DFT results

Q: What does r2SCAN meta-GGA give for NaCu3Ti4O12 (space group P-1)?
A: The K0 is 160 GPa.

Q: What does r2SCAN meta-GGA give for Pt7Cu2 (space group P-31m)?
A: The K0 is 249 GPa.

Task: estimate the r2SCAN+rVV10 result for Sr4Sb6O19 (space group I23).
Answer: K0 91 GPa

Task: estimate the r2SCAN meta-GGA result for AlGa4BeIr6 (space group C2/m).
Answer: K0 254 GPa

Q: What does r2SCAN meta-GGA give for TaN (space group P-6m2)?
A: The K0 is 346 GPa.
Measurements on TaN (P-62m) find a bulk modulus of 288 GPa (powder, synchrotron X-ray diffraction in a diamond anvil cell).

Q: What does r2SCAN+rVV10 give for Al2GaV (space group I-4m2)?
A: The K0 is 135 GPa.

Q: What does r2SCAN meta-GGA give for PaAgO3 (space group Pnma)?
A: The K0 is 109 GPa.

Task: estimate the r2SCAN meta-GGA result for Cu2Pd5La (space group I4/mmm).
Answer: K0 136 GPa

Q: What does r2SCAN meta-GGA give for Mn2Si (space group P4/nmm)?
A: The K0 is 146 GPa.

Q: What does r2SCAN+rVV10 give for Cs2HfO3 (space group Cmce)?
A: The K0 is 31 GPa.

Task: estimate the r2SCAN meta-GGA result for HgLi2SiO4 (space group Pmn2_1).
Answer: K0 89 GPa

Task: estimate the r2SCAN+rVV10 result for GaMg2AgTe4 (space group I-42m).
Answer: K0 43 GPa

Task: estimate the r2SCAN+U+rVV10 result for Cu3KO4 (space group P4/mmm).
Answer: K0 67 GPa

Q: What does r2SCAN+rVV10 give for ReSb5O12(SO4)4 (space group P-1)?
A: The K0 is 50 GPa.

Q: What does r2SCAN meta-GGA give for Y3Bi2O (space group P4/nmm)?
A: The K0 is 74 GPa.

Task: estimate the r2SCAN+rVV10 result for MgLi2O2 (space group P-3m1).
Answer: K0 119 GPa

Task: estimate the r2SCAN meta-GGA result for Co2Ta2GeSi (space group P2_1/m).
Answer: K0 242 GPa

Q: What does r2SCAN meta-GGA give for In6PtPd4Ni13N4 (space group P4/mmm)?
A: The K0 is 185 GPa.

Task: estimate the r2SCAN+U+rVV10 result for Cr4O5F2 (space group P-1).
Answer: K0 181 GPa

Task: estimate the r2SCAN meta-GGA result for GaPdRhMn (space group I-4m2).
Answer: K0 178 GPa

Task: estimate the r2SCAN meta-GGA result for ordered Ga0.5Al1.5O3 (space group P-1).
Answer: K0 199 GPa

Task: estimate the r2SCAN meta-GGA result for Sc2Zr5GeSe14 (space group P-1).
Answer: K0 31 GPa

Task: estimate the r2SCAN+rVV10 result for Sc3CNCl2 (space group R3m).
Answer: K0 64 GPa

Task: estimate the r2SCAN meta-GGA result for hexagonal close-packed Al.
Answer: K0 89 GPa
In experiments on Al (Fm-3m), the bulk modulus is 76 GPa (polycrystal, average value).

Q: What does DFT (PBEsol) give for Rb5Al4Si4 (space group Cmmm)?
A: The K0 is 7 GPa.

Q: What does r2SCAN meta-GGA give for α-Mg2SiO4?
A: The K0 is 132 GPa.
In the lab, it shows a bulk modulus of 129 GPa (olivine, 298 K).

Q: What does DFT-LDA give for Ir3PtSn4 (space group Pmn21)?
A: The K0 is 177 GPa.

Task: estimate the r2SCAN meta-GGA result for Rb4Sr4BiV3O16 (space group P-1).
Answer: K0 50 GPa

Task: estimate the r2SCAN meta-GGA result for AlCu3Tb3Si2 (space group Cmc2_1).
Answer: K0 94 GPa

Task: estimate the r2SCAN+rVV10 result for GaCs6Sb3 (space group P2_1/m).
Answer: K0 15 GPa

Task: estimate the r2SCAN meta-GGA result for CrBaO3 (space group Pnma).
Answer: K0 78 GPa

Q: What does r2SCAN meta-GGA give for TlSbO2 (space group C2/c)?
A: The K0 is 20 GPa.